InNTi2 MAX phase | HSE06 | average DOS within approximately ±0.2 eV of the Fermi level 0.399 states/eV per atom
hexagonal Nb-Rh compound NbRh3 (space group No. 194) | rVV10 | average DOS within approximately ±0.2 eV of the Fermi level 0.726 states/eV per atom
monoclinic PtSe3TaTe (space group No. 8), biaxial ε∥ = +2%, (100) plane | rev-vdW-DF2 | average DOS within approximately ±0.2 eV of the Fermi level 0.571 states/eV per atom | total energy per atom referenced to zero strain 6.708 meV/atom | mean in-plane stress σ∥ (positive = tensile) 2.257 GPa
tetragonal Ti-Mn-Co compound TiMnCo6 (space group No. 123) | PBEsol+SOC | average DOS within approximately ±0.2 eV of the Fermi level 1.206 states/eV per atom | maximum local spin moment 1.609 μ_B | largest magnitude of the atomic orbital moment μL 0.017 μ_B
epsilon1-Cu3Ge (space group Pmmn), -1% biaxial strain in the (001) plane | r²SCAN | average DOS within approximately ±0.2 eV of the Fermi level 0.265 states/eV per atom | total energy per atom referenced to zero strain 1.982 meV/atom | mean in-plane stress σ∥ (positive = tensile) -1.991 GPa
CoPdSe3 (space group R3c) | r²SCAN | average DOS within approximately ±0.2 eV of the Fermi level 0.627 states/eV per atom
monoclinic NbWMoSe6 (niobium tungsten molybdenum selenide) (space group No. 8), biaxial ε∥ = -2%, (010) plane | HSE12 | average DOS within approximately ±0.2 eV of the Fermi level 0.286 states/eV per atom
trigonal Nb-Mo compound Nb5Mo (space group No. 164) | PBEsol | average DOS within approximately ±0.2 eV of the Fermi level 1.242 states/eV per atom
triclinic AsBiSb2Sn2Zn2 (space group No. 1), +2.4% axial strain along [001] at fixed cross-section | PBEsol | average DOS within approximately ±0.2 eV of the Fermi level 0.053 states/eV per atom | total energy per atom referenced to zero strain 4.208 meV/atom | uniaxial stress (tension positive) 1.888 GPa
manganese aluminium boride MAB phase (space group No. 65), biaxial ε∥ = +2.4%, (001) plane | TASK | average DOS within approximately ±0.2 eV of the Fermi level 0.454 states/eV per atom | spin polarization near the Fermi level -50.87 % | maximum local spin moment 2.691 μ_B; vs experimental value: unstrained Mn2AlB2 (Cmmm): ordered moment 0.71 μB (for Mn, 1.6 K, neutron powder diffraction)
rhombohedral Hf-Fe-Al compound Hf3Fe4Al (space group No. 166) | vdW-DF2 | average DOS within approximately ±0.2 eV of the Fermi level 0.823 states/eV per atom
cubic U-Fe-Al compound UFe4Al (space group No. 216) | r²SCAN (remark: doubtful) | average DOS within approximately ±0.2 eV of the Fermi level 1.221 states/eV per atom | spin polarization near the Fermi level -53.28 % | maximum local spin moment 2.557 μ_B
purple plague (AuAl2) (space group Fm-3m), +4.5% shear strain between [001] and [110] | PBEsol | average DOS within approximately ±0.2 eV of the Fermi level 0.304 states/eV per atom | Fermi velocity averaged over the Fermi surface 10.55 10⁵ m/s | total energy per atom referenced to zero strain 5.169 meV/atom | stress in shear 2.298 GPa
delta-AuSn, (0001)-plane biaxial strain: +2%, cell clamped out of plane | MVS | average DOS within approximately ±0.2 eV of the Fermi level 0.328 states/eV per atom | Fermi velocity averaged over the Fermi surface 12.16 10⁵ m/s
hexagonal Hf-Ni-Ga compound Hf6NiGa2 (space group No. 189) | SOGGA | average DOS within approximately ±0.2 eV of the Fermi level 1.015 states/eV per atom
tetragonal Mg-Hf-Y-Ag compound MgHfYAg (space group No. 99) | revTPSS | average DOS within approximately ±0.2 eV of the Fermi level 1.080 states/eV per atom | Fermi velocity averaged over the Fermi surface 2.660 10⁵ m/s
monoclinic TiPtTe4 (titanium platinum telluride) (space group No. 10), under 0.5 GPa pressure | r²SCAN+D3(BJ) | average DOS within approximately ±0.2 eV of the Fermi level 0.514 states/eV per atom
orthorhombic Hf3PbO (hafnium lead oxide) (space group No. 63), biaxial ε∥ = -3%, (010) plane | PBEsol | average DOS within approximately ±0.2 eV of the Fermi level 0.501 states/eV per atom | mean in-plane stress σ∥ (positive = tensile) -2.480 GPa
tetragonal In2AlSb3 (indium aluminum antimonide) (space group No. 139), under uniaxial strain of +1.5% in the [110] direction | HSE06 | average DOS within approximately ±0.2 eV of the Fermi level 0.529 states/eV per atom
cubic elemental tin (space group No. 221) | LDA | average DOS within approximately ±0.2 eV of the Fermi level 0.535 states/eV per atom | Fermi velocity averaged over the Fermi surface 13.91 10⁵ m/s
TiCu4Cd (space group F-43m), on the lattice of ZrCu4Cd | r²SCAN-L | average DOS within approximately ±0.2 eV of the Fermi level 0.441 states/eV per atom
rhombohedral HfSTe (space group No. 166), under 8 GPa pressure | r²SCAN+rVV10 | average DOS within approximately ±0.2 eV of the Fermi level 0.233 states/eV per atom
cubic CaInBr6 (calcium indium bromide) (space group No. 225) | r²SCAN | average DOS within approximately ±0.2 eV of the Fermi level 1.063 states/eV per atom | Hill shear modulus 7.39 GPa | VRH Young's modulus 20.01 GPa | C11 55.79 GPa | C12 6.17 GPa | C44 2.24 GPa
tetragonal La2AlO2 (lanthanum aluminum oxide) (space group No. 139), lattice parameters set to La2InO2 values | HSE06 | average DOS within approximately ±0.2 eV of the Fermi level 0.580 states/eV per atom